Simulation summary

compound	symmetry	observed	functional	birefringence	refractive index
triclinic IrI2Cl	#2	-	r²SCAN, of the electrons alone	0.471	2.514
rock salt NaCl	-	refractive index = 1.54 (visible)	r²SCAN, of the electrons alone, at long wavelengths	0.000	1.559
orthorhombic Ca2PbO4	#55	-	HSE06, of the electrons alone, at long wavelengths	0.102	1.984
tetragonal RaPbBr4	#123	-	r²SCAN, of the electrons alone	0.055	1.991
rhombohedral BiI3	-	size of the birefringence = 0.22 (single crystal, at 1200 nm, 295 K, uniaxial negative), refractive index = 3.13 (single crystal, at 1000 nm)	r²SCAN, of the electrons alone, at long wavelengths	0.280	2.452
β-Ga2O3	#12	refractive index = 1.89 (β)	r²SCAN, of the electrons alone, at long wavelengths	0.032	1.940
tetragonal NaAuBr4	#140	-	r²SCAN, of the electrons alone, at long wavelengths	0.403	2.327
TaO2I	Cmcm	-	r²SCAN, of the electrons alone, at long wavelengths	0.203	2.483
K2ZrAs2O6	R-3m	-	HSE06, of the electrons alone, at long wavelengths	0.267	1.815
orthorhombic NbCO4	#65	-	r²SCAN, of the electrons alone	0.241	1.967
AsPO4	P21	-	HSE06, of the electrons alone, at long wavelengths	0.222	1.755
monoclinic CsBrF4	#12	-	HSE06, of the electrons alone, at long wavelengths	0.196	1.494
hexagonal CsCuTe	#194	-	r²SCAN, of the electrons alone, at long wavelengths	0.679	2.538
triclinic CaTaVO6	#1	-	r²SCAN, of the electrons alone, at long wavelengths	0.261	2.069
rhombohedral TlLuS2	#166	-	r²SCAN, of the electrons alone	0.138	2.615
Cs2PdCl4	P4/mmm	Cs2PdCl4 (phase not stated): refractive index = 1.72 (at 589 nm, in the basal plane)	r²SCAN, of the electrons alone, at long wavelengths	0.111	1.615